Calculated properties

| Formula | Symmetry | Theory | Atomic volume [Å³ per atom] | measured |
|---|---|---|---|---|
| Y2Ir2Si2C | C2/m | r²SCAN | 16.7 | - |
| La5NiRe3O16 | P-1, triclinic | r2SCAN+U | 12.9 | volume = 12.87 Å³/atom (diffraction) |
| Na3Ag3MgBr8 | R-3m, rhombohedral | r2SCAN+rVV10 | 25.8 | - |
| CaPt7Sb2P2 | I4/mmm, tetragonal | r²SCAN | 18.9 | - |
| Rb4La3AcSe8 | R-3m, rhombohedral | r2SCAN+rVV10 | 34.2 | - |
| ZrMnRuRh | F-43m, cubic | r²SCAN | 15.7 | - |
| BaPdZn3 | Cmcm, orthorhombic | r²SCAN | 21.0 | - |
| Ba4TeSeI2 | P2/m, monoclinic | r2SCAN+rVV10 | 40.5 | - |
| U2VSe6 | C2/m, monoclinic | r2SCAN+rVV10 | 27.7 | - |
| KIn(BF4)2 | P-3, trigonal | r²SCAN | 17.1 | - |
| MgMnAu4Al2 | R-3m, rhombohedral | r²SCAN | 16.4 | - |
| RbK2PuI6 | R3 | r2SCAN+U | 50.6 | - |
| Fr2LiTmAt6 | Fm-3m, cubic | r2SCAN+rVV10 | 45.0 | - |
| TlAcI4 | C2/m | r2SCAN+rVV10 | 48.0 | - |
| Rb2VOF4 | Pna21 | r2SCAN+U | 16.4 | - |
| NbIrZn | P-62m, hexagonal | r²SCAN | 15.2 | - |
| KBeMnSe3 | Cmcm, orthorhombic | r²SCAN | 23.0 | - |
| ErZnTl | P6_3/mmc, hexagonal | r²SCAN | 22.2 | - |
| SrPd4Sb2 | P4_2/mnm, tetragonal | r²SCAN | 20.2 | - |
| Ba4As2P | I-42d, tetragonal | r2SCAN+rVV10 | 34.1 | - |
| TlAgBeF4 | P21/m | r²SCAN | 14.3 | - |
| Ca13In6F43 | R3 | r²SCAN | 12.3 | - |
| TmRhB4 | Pbam, orthorhombic | r²SCAN | 9.9 | - |
| MgAg12Ga3 | P4/mmm | r²SCAN | 17.1 | - |
| WMo2Fe | Cmmm, orthorhombic | r²SCAN | 14.8 | - |
| RuMo2Se4 | P-1 | r²SCAN | 21.7 | - |
| Pd3RhTe2 | Ibam, orthorhombic | r²SCAN | 18.4 | - |
| Hf3TiPd2 | P4mm, tetragonal | r²SCAN | 18.4 | - |
| PtTe2F | C2/m, monoclinic | r2SCAN+rVV10 | 22.6 | - |
| MgCoTi(PO4)3 | R3c, rhombohedral | r2SCAN+U | 11.9 | - |
| BaCa2LaAu4 | R-3m | r²SCAN | 27.2 | - |
| Mg3Pt2Al | Fd-3m, cubic | r²SCAN | 17.2 | volume = 17.12 Å³/atom (diffraction) |